Relaxed structures from a DFT study of Cr on Y's site in Y3Al5O12 (Ia-3d)

They can include metastable forms and reference structures, such as a clean host or a free molecule. Learned potentials proposed many of the starting structures, and made any amorphous part.

A periodic cell (Al20CrO48Y11, charge +3), relaxed in r2SCAN with forces of up to 0.14 eV/Å left:
80
Lattice="6.0052 6.0052 -6.0052 6.0052 6.0052 6.0052 6.0052 -6.0052 -6.0052" pbc="T T T"
O 11.893 0.524 -10.127
Al 9.023 -2.985 -9.021
Al 10.572 0.012 -8.992
Al 9.032 2.999 -8.996
O 13.174 2.09 -8.649
O 9.435 1.214 -8.397
Al 11.979 2.952 -7.491
O 8.421 3.399 -7.192
O 7.774 -0.373 -6.618
O 6.602 -4.219 -6.355
O 11.4 1.765 -6.354
O 12.606 4.193 -6.403
Al 9.01 -1.488 -6.007
Y 8.987 1.498 -6.008
Y 15.008 4.526 -5.999
Al 11.988 6.001 -6.007
Al 9.014 4.511 -5.94
O 6.572 1.776 -5.679
O 10.26 -0.369 -5.467
O 13.78 6.381 -5.409
O 7.832 5.681 -5.153
O 8.407 -2.641 -4.772
O 14.43 2.661 -4.798
O 9.614 3.363 -4.762
Y 6.005 -2.909 -4.56
Al 5.962 2.98 -4.539
Y 12.018 3.018 -4.495
O 6.361 -0.614 -4.24
O 12.405 0.601 -4.211
O 11.57 5.398 -4.222
O 8.641 1.182 -3.617
O 15.448 4.819 -3.594
O 9.154 7.199 -3.503
O 4.781 2.378 -3.377
O 7.188 3.527 -3.419
O 13.249 8.409 -3.379
Cr 7.49 6.245 -3.063
Y 4.496 0.014 -3.011
Al 7.488 -0.012 -3.015
Y 10.517 0.016 -3.007
Al 8.933 2.969 -3.045
Al 10.424 6.007 -3.028
Y 13.502 6.01 -3.008
O 4.848 -2.411 -2.658
O 10.753 2.467 -2.635
O 13.238 3.615 -2.636
O 8.974 4.995 -2.585
O 8.601 -1.246 -2.412
O 2.634 1.236 -2.382
O 5.974 5.584 -1.931
O 6.368 0.609 -1.788
O 11.562 6.589 -1.823
Y 6.051 2.951 -1.527
Al 12.007 3.002 -1.514
Y 12.041 9.019 -1.518
O 8.43 2.671 -1.226
O 3.654 3.418 -1.229
O 9.612 8.675 -1.244
O 7.821 6.444 -0.671
O 4.174 -0.353 -0.602
O 10.25 0.381 -0.554
O 11.351 4.23 -0.417
Y 2.997 1.539 -0.081
Al 0.015 -0.013 -0.016
Al 9.007 1.513 -0.001
Al 6.054 6.035 0.02
Al 11.983 6.016 -0.031
Al 9.047 7.55 -0.014
Y 8.963 4.517 0.055
O 6.614 4.234 0.325
O 5.363 1.783 0.392
O 11.427 10.245 0.36
O 10.201 6.373 0.605
O 9.656 2.612 1.225
Al 6.028 3.01 1.48
O 8.652 4.782 2.393
O 4.802 3.598 2.614
Al 3.063 3.058 3
Al 7.532 6.008 3.012
O 6.42 5.418 4.25

A periodic cell (Al20CrO48Y11, charge +3, atomic moments summing to 1.8 μB), relaxed in r2SCAN with forces of up to 0.11 eV/Å left:
80
Lattice="6.0052 6.0052 -6.0052 6.0052 6.0052 6.0052 6.0052 -6.0052 -6.0052" pbc="T T T"
O 11.908 0.507 -10.125
Al 10.589 0.001 -9.019
Al 9.024 2.994 -9.006
Al 14.978 3.004 -8.988
O 13.202 2.296 -8.62
O 9.441 1.196 -8.413
Al 11.995 2.975 -7.493
O 8.42 3.361 -7.22
O 7.774 -0.371 -6.615
O 6.61 -4.225 -6.362
O 11.409 1.771 -6.358
O 12.601 4.208 -6.375
Al 9.008 -1.502 -6.01
Y 9.004 1.491 -6.009
Al 9.024 4.483 -5.987
Y 15.007 4.511 -6.012
Al 6.045 5.983 -6.013
Al 11.991 5.995 -6.001
O 6.6 1.804 -5.627
O 10.248 -0.372 -5.452
O 13.781 6.377 -5.398
O 7.819 5.613 -5.307
O 8.409 -2.648 -4.786
O 14.424 2.631 -4.805
O 9.612 3.35 -4.778
Y 6.033 -2.971 -4.517
Al 5.994 3.046 -4.512
Y 12.02 3.003 -4.497
O 6.368 -0.61 -4.229
O 12.409 0.596 -4.236
O 11.579 5.406 -4.207
O 8.614 1.233 -3.601
O 15.448 4.803 -3.611
O 9.118 7.119 -3.512
O 4.818 2.398 -3.37
O 7.194 3.76 -3.378
O 13.24 8.392 -3.384
Y 4.498 0 -3.008
Al 7.491 0.002 -3.005
Y 10.512 -0.001 -3.002
Al 3.021 3.007 -3.011
Al 8.984 2.999 -3.023
Cr 7.511 5.972 -2.97
Al 10.438 6.012 -3.006
Y 13.508 6.003 -3.006
O 4.811 -2.399 -2.637
O 10.776 2.443 -2.627
O 13.243 3.617 -2.629
O 9.133 4.885 -2.499
O 8.619 -1.223 -2.412
O 2.64 1.224 -2.391
O 5.889 5.5 -1.887
O 6.368 0.614 -1.781
O 11.582 6.61 -1.802
Y 6.028 2.956 -1.491
Al 12.016 3.005 -1.499
Y 12.015 9.006 -1.513
O 8.412 2.648 -1.225
O 3.647 3.4 -1.229
O 9.617 8.661 -1.234
O 7.823 6.379 -0.754
O 4.2 -0.375 -0.617
O 10.251 0.369 -0.557
O 11.365 4.227 -0.398
Y 2.98 1.503 -0.039
Al 9.011 1.498 -0.002
Y 8.992 4.495 0.044
Al 6.037 6.023 0.003
Al 11.988 6.013 -0.008
Al 9.021 7.519 -0.041
O 6.607 4.223 0.348
O 11.406 10.239 0.349
O 5.357 1.775 0.395
O 10.198 6.375 0.605
O 9.654 2.6 1.224
Al 6.008 3 1.494
O 8.645 4.778 2.383
O 4.766 3.559 2.619
Al 7.524 6.003 2.998
O 6.399 5.404 4.221

A periodic cell (Al20CrO48Y11, charge +1, atomic moments summing to 1.8 μB), relaxed in r2SCAN with forces of up to 0.10 eV/Å left:
80
Lattice="6.0052 6.0052 -6.0052 6.0052 6.0052 6.0052 6.0052 -6.0052 -6.0052" pbc="T T T"
O 11.852 0.52 -10.174
Al 10.608 -0.005 -8.999
Al 9.016 2.996 -9
Al 14.938 3.013 -8.97
O 13.202 2.545 -8.619
O 9.445 1.194 -8.401
Al 11.987 3.024 -7.481
O 8.405 3.355 -7.211
O 7.787 -0.373 -6.608
O 6.628 -4.241 -6.359
O 11.42 1.769 -6.378
O 12.582 4.23 -6.329
Al 9.017 -1.505 -6.007
Al 5.996 -0.008 -5.996
Y 9.027 1.481 -6.021
Al 9.04 4.453 -5.99
Y 14.997 4.511 -6.003
Al 11.983 6.001 -5.973
O 6.607 1.784 -5.639
O 10.263 -0.378 -5.463
O 13.78 6.379 -5.384
O 7.777 5.522 -5.282
O 8.43 -2.642 -4.788
O 14.442 2.664 -4.766
O 9.641 3.335 -4.778
Y 6.033 -2.991 -4.468
Al 5.974 3.006 -4.541
Y 12.027 2.989 -4.486
O 6.39 -0.62 -4.208
O 12.359 0.617 -4.178
O 11.585 5.415 -4.183
O 8.621 1.223 -3.595
O 15.439 4.811 -3.581
O 9.072 7.027 -3.614
O 7.236 3.719 -3.471
O 4.833 2.405 -3.354
O 13.23 8.391 -3.36
Cr 7.512 5.692 -3.305
Y 4.506 -0.013 -3.001
Al 7.499 -0.004 -2.981
Y 10.509 0.005 -2.988
Al 3.031 3.021 -2.994
Al 9.024 2.977 -3.006
Al 10.412 5.999 -2.993
Y 13.513 5.999 -2.994
O 4.765 -2.379 -2.613
O 10.788 2.428 -2.602
O 13.242 3.61 -2.617
O 9.165 4.826 -2.469
O 8.662 -1.184 -2.371
O 2.646 1.223 -2.391
O 5.931 5.383 -1.952
O 6.364 0.6 -1.765
O 11.572 6.596 -1.793
Y 6.032 2.978 -1.485
Al 12.028 3.002 -1.479
Y 11.992 8.979 -1.505
O 8.388 2.634 -1.227
O 3.644 3.383 -1.214
O 9.596 8.622 -1.22
O 4.177 -0.365 -0.585
O 10.23 0.389 -0.56
O 7.816 6.379 -0.453
O 11.384 4.219 -0.377
Y 2.975 1.504 -0.013
Al 8.99 1.511 0.014
Y 8.979 4.524 0.028
Al 6.077 6.026 0.012
Al 9.03 7.516 0.034
Al 11.993 11.994 -0.011
O 11.376 10.222 0.346
O 5.362 1.776 0.395
O 6.587 4.204 0.377
O 10.247 6.379 0.64
O 9.632 2.611 1.233
Al 5.996 2.987 1.514
O 8.625 4.785 2.397
O 4.747 3.527 2.639
Al 7.515 6.014 3.01
O 6.391 5.401 4.237

A periodic cell (Al20CrO48Y11, charge -1, atomic moments summing to 3.5 μB), relaxed in r2SCAN:
80
Lattice="6.0052 6.0052 -6.0052 6.0052 6.0052 6.0052 6.0052 -6.0052 -6.0052" pbc="T T T"
O 11.766 0.617 -10.194
Al 10.604 -0.001 -9.01
Al 14.981 2.986 -9.001
O 13.224 2.544 -8.618
O 9.421 1.196 -8.421
Al 11.999 3.033 -7.493
O 8.414 3.337 -7.239
O 7.794 -0.372 -6.625
O 6.607 -4.207 -6.392
O 11.401 1.796 -6.378
O 12.606 4.232 -6.344
Al 9.015 -1.507 -6.024
Y 9.018 1.493 -6.012
Al 9.022 4.487 -6.04
Y 15.022 4.511 -6.004
Al 6.039 5.995 -5.992
O 6.602 1.772 -5.672
O 7.797 5.612 -5.555
O 10.243 -0.379 -5.441
O 13.799 6.377 -5.392
O 8.408 -2.621 -4.803
O 14.42 2.666 -4.778
O 9.619 3.374 -4.803
Y 6.033 -3.023 -4.484
Al 5.994 2.971 -4.523
Y 12.004 3.006 -4.5
O 6.388 -0.598 -4.223
O 12.353 0.624 -4.197
O 11.603 5.416 -4.204
O 8.665 1.193 -3.629
O 15.426 4.808 -3.596
O 9.257 7.186 -3.624
O 4.776 2.385 -3.383
O 7.218 3.462 -3.398
O 13.228 8.388 -3.376
Al 3.015 -3.013 -3.011
Y 4.508 -0.001 -3.005
Al 7.517 -0.001 -3.006
Y 10.509 -0.001 -3.006
Al 3.015 3.011 -3
Al 8.976 3.017 -3.016
Cr 7.517 5.996 -3.013
Al 10.423 6.005 -3.006
Y 13.515 6.005 -3.006
O 4.776 -2.386 -2.628
O 10.777 2.439 -2.628
O 13.228 3.62 -2.635
O 8.667 -1.194 -2.382
O 2.625 1.216 -2.411
O 9.256 4.825 -2.389
O 6.387 0.596 -1.788
O 5.756 5.382 -1.819
O 11.602 6.593 -1.807
Y 6.032 3.021 -1.524
Al 12.006 3.02 -1.501
Y 12.003 9.003 -1.512
O 8.408 2.621 -1.209
O 3.615 3.37 -1.227
O 9.619 8.635 -1.207
O 4.235 -0.378 -0.621
O 10.244 0.379 -0.568
O 7.796 6.395 -0.456
O 11.398 4.226 -0.371
Al 5.998 0.005 0.005
Y 2.977 1.48 0.014
Al 9.014 1.506 0.013
Y 8.981 4.524 -0.02
Al 6.038 6.014 -0.019
Al 12.002 5.999 -0.011
Al 9.021 7.521 0.029
O 5.393 1.778 0.365
O 6.608 4.206 0.382
O 11.401 10.213 0.367
O 10.24 6.382 0.615
O 9.622 2.634 1.221
Al 6.001 2.984 1.495
O 8.63 4.787 2.405
O 4.772 3.565 2.622
Al 7.498 6.005 2.999
O 6.348 5.38 4.191

A periodic cell (Al20CrO48Y11, charge -3), relaxed in r2SCAN with forces of up to 0.14 eV/Å left:
80
Lattice="6.0052 6.0052 -6.0052 6.0052 6.0052 6.0052 6.0052 -6.0052 -6.0052" pbc="T T T"
O 11.562 0.669 -10.329
Al 10.627 0.012 -9.026
O 13.226 2.42 -8.566
O 9.404 1.2 -8.438
Al 11.985 2.996 -7.49
O 8.409 3.33 -7.253
O 7.797 -0.396 -6.627
O 6.619 -4.219 -6.426
O 11.323 1.8 -6.366
O 12.599 4.206 -6.351
Al 8.987 -1.544 -6.012
Al 11.941 -0.011 -5.971
Y 9.002 1.479 -6.036
Al 9.004 4.472 -6.036
Y 15.034 4.508 -5.985
Al 6.028 5.99 -5.98
O 6.604 1.761 -5.693
O 7.789 5.611 -5.581
O 10.189 -0.404 -5.411
O 13.809 6.372 -5.402
O 8.381 -2.66 -4.785
O 14.466 2.644 -4.828
O 9.621 3.324 -4.846
Y 5.991 -3.093 -4.5
Al 5.984 2.946 -4.536
Y 11.994 2.98 -4.51
O 6.382 -0.605 -4.238
O 12.29 0.614 -4.156
O 11.63 5.421 -4.212
O 8.667 1.15 -3.65
O 15.432 4.791 -3.578
O 9.334 7.194 -3.57
O 4.776 2.384 -3.373
O 7.23 3.366 -3.445
O 13.218 8.383 -3.395
Al 8.974 2.967 -3.056
Y 4.49 -0.002 -3.045
Al 7.498 -0.013 -3.016
Y 10.487 -0.029 -2.974
Al 3.019 2.99 -3.02
Al 10.46 5.979 -2.956
Y 13.535 5.998 -3.026
Al 8.982 8.971 -2.984
O 13.223 3.602 -2.669
O 4.789 -2.407 -2.642
O 10.793 2.37 -2.647
O 9.421 4.651 -2.515
O 8.616 -1.231 -2.407
O 2.611 1.208 -2.422
Cr 7.974 6.236 -2.252
O 6.369 0.559 -1.801
O 5.697 5.438 -1.762
O 11.679 6.591 -1.808
Y 6.096 3.123 -1.553
Al 12.003 3.002 -1.527
Y 12.008 9.009 -1.524
O 8.383 2.576 -1.246
O 3.577 3.345 -1.219
O 9.688 8.745 -1.217
O 4.229 -0.4 -0.615
O 10.212 0.365 -0.636
O 11.44 4.21 -0.387
O 7.629 6.498 -0.29
Y 8.954 4.621 -0.211
Al 9.047 7.492 -0.118
Al 5.996 0.001 -0.011
Y 2.983 1.444 0.037
Al 9.017 1.519 -0.003
Al 12.003 5.982 -0.017
O 5.397 1.772 0.34
O 6.571 4.218 0.403
O 11.405 10.207 0.378
O 10.26 6.412 0.625
O 9.599 2.659 1.192
Al 5.992 2.97 1.477
O 8.619 4.791 2.434
O 4.772 3.574 2.597
Al 9.007 3.005 2.955
Al 7.478 5.997 2.998
O 6.341 5.358 4.196

A periodic cell (Al20CrO48Y11, charge -3, atomic moments summing to 3.5 μB), relaxed in r2SCAN with forces of up to 0.24 eV/Å left:
80
Lattice="6.0052 6.0052 -6.0052 6.0052 6.0052 6.0052 6.0052 -6.0052 -6.0052" pbc="T T T"
O 11.591 0.638 -10.28
Al 10.572 -0.001 -9.013
O 13.24 2.543 -8.629
O 9.404 1.217 -8.436
Al 12.011 3.024 -7.509
O 8.425 3.368 -7.244
O 7.795 -0.39 -6.608
O 6.616 -4.216 -6.396
O 11.406 1.8 -6.394
O 12.6 4.236 -6.373
Al 9.019 -1.51 -6.016
Y 9.014 1.498 -6.018
Al 9.011 4.503 -6.03
Y 15.021 4.505 -5.999
Al 6.015 5.994 -5.992
O 6.592 1.766 -5.641
O 7.782 5.621 -5.549
O 10.228 -0.386 -5.404
O 13.801 6.39 -5.407
O 8.402 -2.615 -4.796
O 14.429 2.637 -4.774
O 9.614 3.388 -4.806
Y 6.033 -3.078 -4.482
Al 6.004 2.981 -4.507
Y 12.003 3.01 -4.497
O 6.379 -0.595 -4.214
O 12.375 0.608 -4.209
O 11.613 5.429 -4.224
O 8.651 1.201 -3.616
O 15.407 4.787 -3.583
O 9.417 7.265 -3.645
O 4.778 2.389 -3.374
O 7.232 3.461 -3.388
O 13.228 8.406 -3.4
Y 4.504 -0.001 -3.006
Al 7.517 -0.001 -3.005
Y 10.513 0.003 -3.009
Al 3.004 3.005 -2.993
Al 9 3.018 -3.014
Cr 7.518 6.024 -2.985
Al 10.446 6.003 -3.005
Y 13.507 6.006 -3.001
Al 9.003 8.993 -2.998
O 4.78 -2.392 -2.638
O 10.793 2.398 -2.616
O 13.226 3.603 -2.612
O 8.654 -1.202 -2.395
O 2.633 1.209 -2.409
O 9.423 4.739 -2.363
O 6.379 0.593 -1.796
O 11.611 6.58 -1.786
O 5.591 5.366 -1.742
Al 12.002 3.011 -1.493
Y 6.033 3.076 -1.533
Y 12.011 8.993 -1.511
O 8.399 2.613 -1.214
O 3.593 3.341 -1.208
O 9.614 8.624 -1.205
O 4.234 -0.371 -0.618
O 10.226 0.381 -0.609
O 7.783 6.388 -0.468
O 11.423 4.207 -0.337
Y 8.985 4.531 -0.075
Al 6.006 0.01 0
Al 9.02 1.508 0.005
Al 6.015 6.013 -0.02
Al 12.011 5.993 -0.004
Al 9.012 7.507 0.018
Y 2.977 1.471 0.069
O 5.418 1.797 0.332
O 6.616 4.214 0.383
O 11.404 10.207 0.38
O 10.238 6.375 0.612
O 9.598 2.663 1.201
Al 5.998 2.993 1.487
O 8.639 4.794 2.402
O 4.789 3.603 2.612
Al 9.011 2.999 2.987
Al 7.503 6.004 2.999
O 6.367 5.394 4.199

A periodic cell (Al20CrO48Y11, charge -2, atomic moments summing to 4.2 μB), relaxed in r2SCAN:
80
Lattice="6.0052 6.0052 -6.0052 6.0052 6.0052 6.0052 6.0052 -6.0052 -6.0052" pbc="T T T"
O 11.628 0.634 -10.259
Al 10.575 -0.001 -9.009
O 13.235 2.543 -8.625
O 9.398 1.21 -8.426
Al 12.009 3.026 -7.5
O 8.412 3.35 -7.236
O 7.799 -0.375 -6.622
O 6.614 -4.211 -6.396
O 11.4 1.798 -6.383
O 12.609 4.229 -6.354
Al 9.018 -1.507 -6.021
Y 9.021 1.493 -6.012
Al 9.014 4.495 -6.032
Y 15.025 4.511 -6.004
Al 6.021 6.001 -5.993
O 6.605 1.774 -5.662
O 7.787 5.62 -5.547
O 10.229 -0.381 -5.404
O 13.805 6.379 -5.395
O 8.401 -2.614 -4.801
O 14.418 2.655 -4.78
O 9.62 3.378 -4.803
Y 6.03 -3.053 -4.482
Al 6.002 2.977 -4.516
Y 12.001 3.005 -4.5
O 6.384 -0.59 -4.22
O 12.362 0.62 -4.202
O 11.622 5.42 -4.215
O 8.659 1.199 -3.626
O 15.403 4.795 -3.591
O 9.397 7.257 -3.649
O 4.776 2.393 -3.381
O 7.229 3.465 -3.392
O 13.222 8.394 -3.381
Y 4.508 -0.001 -3.005
Al 7.518 -0.001 -3.006
Y 10.509 0 -3.007
Al 3.006 3.006 -2.997
Al 8.994 3.017 -3.008
Cr 7.513 5.979 -3.029
Al 10.444 6.006 -3.006
Y 13.513 6.005 -3.005
Al 8.994 8.991 -3.002
O 4.776 -2.394 -2.628
O 10.791 2.405 -2.625
O 13.222 3.615 -2.63
O 8.66 -1.198 -2.384
O 2.629 1.214 -2.417
O 9.388 4.759 -2.367
O 6.383 0.588 -1.791
O 5.613 5.363 -1.75
O 11.621 6.589 -1.796
Al 12.004 3.015 -1.498
Y 6.028 3.052 -1.526
Y 12.002 9.003 -1.511
O 8.401 2.615 -1.211
O 3.595 3.351 -1.217
O 9.62 8.632 -1.207
O 4.235 -0.376 -0.612
O 10.23 0.381 -0.604
O 7.786 6.389 -0.461
O 11.42 4.216 -0.351
Y 8.986 4.525 -0.051
Al 6.006 0.008 0
Y 2.984 1.48 0.046
Al 9.018 1.507 0.01
Al 6.021 6.008 -0.02
Al 12.01 5.996 -0.006
Al 9.013 7.514 0.021
O 5.417 1.788 0.344
O 6.615 4.21 0.387
O 11.4 10.211 0.371
O 10.24 6.381 0.607
O 9.602 2.652 1.212
Al 5.998 2.989 1.493
O 8.634 4.79 2.411
O 4.787 3.601 2.621
Al 9.012 2.998 2.991
Al 7.499 6.005 3
O 6.357 5.384 4.198

A periodic cell (Al20CrO48Y11, atomic moments summing to 2.7 μB), relaxed in r2SCAN with forces of up to 0.13 eV/Å left:
80
Lattice="6.0052 6.0052 -6.0052 6.0052 6.0052 6.0052 6.0052 -6.0052 -6.0052" pbc="T T T"
O 11.825 0.491 -10.177
Al 10.612 -0.02 -8.969
Al 9.018 2.991 -9.006
Al 14.96 2.98 -8.983
O 13.205 2.581 -8.619
O 9.437 1.195 -8.407
Al 11.992 3.031 -7.48
O 8.407 3.349 -7.222
O 7.789 -0.368 -6.619
O 6.621 -4.24 -6.356
O 11.408 1.787 -6.368
O 12.591 4.232 -6.325
Al 9.013 -1.498 -6.01
Y 9.028 1.486 -6.018
Al 9.055 4.46 -6.021
Y 15.005 4.51 -6.004
Al 11.996 6.009 -5.982
O 6.605 1.772 -5.646
O 10.245 -0.374 -5.433
O 7.812 5.542 -5.358
O 13.79 6.382 -5.387
O 8.409 -2.616 -4.797
O 14.432 2.669 -4.762
O 9.631 3.343 -4.79
Y 6.039 -3.007 -4.457
Al 5.959 2.973 -4.533
Y 12.017 2.99 -4.485
O 6.388 -0.615 -4.21
O 12.348 0.621 -4.177
O 11.593 5.423 -4.191
O 8.628 1.216 -3.602
O 15.43 4.803 -3.572
O 9.196 7.173 -3.623
O 7.201 3.637 -3.451
O 4.802 2.389 -3.352
Cr 7.51 5.617 -3.381
O 13.229 8.38 -3.357
Y 4.505 -0.009 -2.997
Al 7.507 -0.013 -2.984
Y 10.509 -0.004 -2.994
Al 3.017 3.012 -2.986
Al 9.01 2.982 -3.011
Al 10.407 6.03 -3.009
Y 13.513 5.998 -2.997
O 4.762 -2.38 -2.61
O 10.783 2.426 -2.605
O 13.232 3.607 -2.613
O 9.194 4.821 -2.499
O 8.672 -1.187 -2.368
O 2.633 1.215 -2.391
O 6.375 0.598 -1.773
O 5.811 5.37 -1.817
O 11.581 6.592 -1.794
Y 6.018 3.018 -1.485
Al 12.018 2.997 -1.476
Y 11.991 8.981 -1.503
O 8.391 2.638 -1.224
O 3.626 3.371 -1.207
O 9.609 8.631 -1.201
O 4.205 -0.362 -0.6
O 10.235 0.385 -0.562
O 11.39 4.217 -0.37
O 7.813 6.379 -0.411
Y 2.99 1.505 0.027
Al 8.999 1.513 0.009
Y 8.974 4.534 0.01
Al 6.058 6.016 -0.01
Al 12 5.992 0.003
Al 9.025 7.519 0.041
Al 12.007 11.988 -0.006
O 5.381 1.783 0.383
O 6.604 4.197 0.401
O 11.387 10.209 0.354
O 10.25 6.383 0.636
O 9.629 2.618 1.229
Al 6.001 2.983 1.519
O 8.625 4.784 2.402
O 4.767 3.559 2.643
Al 7.506 6.01 3.004
O 6.384 5.393 4.232

A periodic cell (Al20CrO48Y11, charge +2, atomic moments summing to 0.9 μB), relaxed in r2SCAN with forces of up to 0.19 eV/Å left:
80
Lattice="6.0052 6.0052 -6.0052 6.0052 6.0052 6.0052 6.0052 -6.0052 -6.0052" pbc="T T T"
O 12.127 0.563 -9.833
Al 9.041 2.975 -9.025
Al 10.606 -0.036 -8.934
O 13.258 2.337 -8.5
O 9.452 1.191 -8.434
Al 11.956 3.023 -7.449
O 8.442 3.329 -7.257
O 7.774 -0.371 -6.626
O 6.549 -4.22 -6.357
O 11.369 1.79 -6.35
O 12.607 4.232 -6.359
Al 9.026 4.496 -6.059
Al 8.985 -1.512 -6.013
Al 11.969 0.006 -5.973
Y 8.98 1.499 -6.001
Y 15.023 4.534 -5.988
O 6.563 1.779 -5.684
O 7.805 5.645 -5.634
O 10.216 -0.387 -5.419
O 13.796 6.381 -5.403
O 8.393 -2.662 -4.775
O 14.413 2.657 -4.806
O 9.591 3.4 -4.793
Y 6.044 -2.919 -4.531
Al 5.981 2.994 -4.535
Y 11.994 3.035 -4.493
O 12.404 0.619 -4.262
O 6.364 -0.599 -4.244
O 11.557 5.422 -4.209
O 8.65 1.199 -3.642
O 15.468 4.812 -3.612
O 4.765 2.384 -3.398
O 7.194 3.466 -3.391
O 9.082 7.154 -3.432
O 13.246 8.389 -3.396
Al 9.029 -2.932 -2.986
Y 4.501 0.023 -3.012
Al 7.494 0.022 -3.022
Y 10.5 0.006 -3.047
Al 8.933 3.005 -3.041
Al 15.019 3.011 -3.018
Al 10.405 5.972 -2.989
Y 13.511 6.014 -3.018
O 4.841 -2.406 -2.663
Cr 7.503 6.441 -2.668
O 10.753 2.471 -2.645
O 13.228 3.617 -2.641
O 8.622 -1.204 -2.415
O 2.609 1.218 -2.406
O 9.074 4.933 -2.394
O 6.38 0.626 -1.801
O 5.83 5.447 -1.76
O 11.575 6.601 -1.823
Y 6.034 2.993 -1.524
Al 11.995 3.01 -1.514
Y 12.033 9.002 -1.538
O 8.423 2.632 -1.212
O 3.614 3.397 -1.236
O 9.648 8.693 -1.224
O 7.782 6.497 -0.774
O 4.244 -0.377 -0.654
O 10.279 0.366 -0.549
O 11.374 4.233 -0.396
Y 2.967 1.474 -0.082
Al 5.992 0.013 -0.01
Al 9.031 1.497 -0.003
Y 8.975 4.492 0.015
Al 11.981 6.017 -0.04
Al 9.049 7.569 -0.018
O 5.357 1.781 0.377
O 6.634 4.239 0.377
O 11.443 10.267 0.362
O 10.171 6.367 0.576
O 9.682 2.608 1.21
Al 6.016 2.989 1.479
O 8.667 4.774 2.377
O 4.771 3.551 2.6
Al 7.523 5.991 2.949
O 6.347 5.362 4.101
Al 6.101 5.946 5.83

A periodic cell (Al20CrO48Y11, charge +2, atomic moments summing to 1 μB), relaxed in r2SCAN with forces of up to 0.19 eV/Å left:
80
Lattice="6.0052 6.0052 -6.0052 6.0052 6.0052 6.0052 6.0052 -6.0052 -6.0052" pbc="T T T"
O 11.875 0.522 -10.174
Al 10.616 0 -9
Al 9.019 2.991 -9.004
O 13.227 2.543 -8.58
O 9.455 1.195 -8.403
Al 11.97 3.024 -7.458
O 8.414 3.351 -7.214
O 7.783 -0.376 -6.607
O 6.626 -4.239 -6.359
O 11.416 1.761 -6.367
O 12.58 4.23 -6.325
Al 9.01 -1.508 -6.002
Y 9.01 1.482 -6.02
Al 9.046 4.449 -5.993
Y 14.996 4.521 -5.991
Al 11.981 6.005 -5.971
O 6.598 1.781 -5.64
O 10.253 -0.378 -5.451
O 13.78 6.376 -5.377
O 7.775 5.517 -5.291
O 8.425 -2.652 -4.775
O 14.447 2.673 -4.765
O 9.643 3.336 -4.775
Y 6.027 -2.986 -4.488
Al 5.971 3.007 -4.545
Y 12.028 3.004 -4.477
O 6.38 -0.62 -4.212
O 12.377 0.608 -4.187
O 11.573 5.413 -4.183
O 8.62 1.227 -3.596
O 15.452 4.812 -3.58
O 9.018 6.986 -3.601
O 7.237 3.729 -3.478
O 4.836 2.406 -3.353
O 13.234 8.391 -3.365
Cr 7.506 5.671 -3.343
Al 8.958 -2.965 -2.965
Y 4.502 -0.006 -2.994
Al 7.49 0.008 -2.991
Y 10.509 0.004 -2.987
Al 3.033 3.026 -2.99
Al 9.032 2.972 -3
Al 10.403 5.979 -2.982
Y 13.512 6.003 -2.991
O 4.784 -2.386 -2.621
O 10.79 2.421 -2.605
O 13.243 3.616 -2.618
O 8.646 -1.185 -2.379
O 2.645 1.224 -2.389
O 9.158 4.812 -2.439
O 5.973 5.4 -1.963
O 6.362 0.603 -1.766
O 11.562 6.597 -1.793
Y 6.032 2.97 -1.487
Al 12.029 3.001 -1.484
Y 12.006 8.977 -1.51
O 8.383 2.629 -1.222
O 3.643 3.384 -1.21
O 9.598 8.63 -1.233
O 4.177 -0.366 -0.59
O 10.232 0.384 -0.56
O 11.383 4.213 -0.373
O 7.788 6.424 -0.446
Al 11.991 -0.016 -0.025
Y 2.977 1.498 -0.028
Al 8.989 1.503 0.013
Y 8.991 4.501 0.028
Al 6.043 6.022 0.034
Al 12 5.996 0.002
Al 9.052 7.546 0.036
O 11.375 10.222 0.34
O 5.361 1.778 0.394
O 6.593 4.217 0.371
O 10.227 6.375 0.631
O 9.639 2.613 1.223
Al 6.001 2.989 1.507
O 8.636 4.78 2.395
O 4.754 3.534 2.637
Al 7.525 6.003 3.015
O 6.39 5.401 4.232
